Crystal & Space group & Functional & Remark & Formation energy [eV/atom] & lab value \\
\hline
Cd3Sn5Se8 & Fmm2 & PBE & doubtful: it includes the strain energy of another functional's geometry & -0.25 & - \\
Pt2TaSi & Pmc21 & r2SCAN+SOC & doubtful: it includes the strain energy of another functional's geometry & -0.61 & - \\
ZrVSiN & R3m, No. 160 & PBEsol & doubtful: it includes the strain energy of another functional's geometry & -0.94 & - \\
In$_6$Se$_7$ & P2$_1$/m, No. 11 & PBEsol & - & -0.48 & - \\
LiCr$_7$O$_{12}$ & Im$\bar{3}$, No. 204 & PBE+U & - & -2.08 & - \\
AsP$_3$ & Cm, No. 8 & rVV10 & - & 0.03 & - \\
PbBeS2 & P-6m2 & rVV10 & - & -0.58 & - \\
Cd4S2TeSe & P4mm & r2SCAN+rVV10 & doubtful: it relaxed to a cell whose proportions differ from the given one's by over 8% & -0.60 & - \\
β-silicon nitride & - & r2SCAN & doubtful: it includes the strain energy of another functional's geometry & -1.28 & formation enthalpy = -828 kJ/mol (powder, 298.15 K, fluorine combustion calorimetry) \\
ThCu2Ge2 & P4/nmm & r2SCAN+SOC & - & -0.52 & - \\
Ti$_2$PdPtGeSi & Pmm2, No. 25 & PET-OMat-S (machine-learned potential) & - & -0.77 & - \\
FePtCo$_6$ & P4/mmm, No. 123 & PBE & doubtful: it includes the strain energy of another functional's geometry & 0.01 & - \\
cubic niobium-tin & - & SCAN & doubtful: it includes the strain energy of another functional's geometry & -0.25 & NbSn0.3333 (alloy, Pm-3n): formation enthalpy = -21.59 kJ/mol (298 K, Knudsen effusion mass spectrometry at high temperature) \\
W$_2$MoSi$_6$ & C222, No. 21 & PBE & - & -0.34 & - \\
Ni$_3$Ga$_4$ & C2/m, No. 12 & PBE & - & -0.28 & - \\
ZrNb$_3$Si$_4$ & Pmm2, No. 25 & PBEsol & - & -0.45 & - \\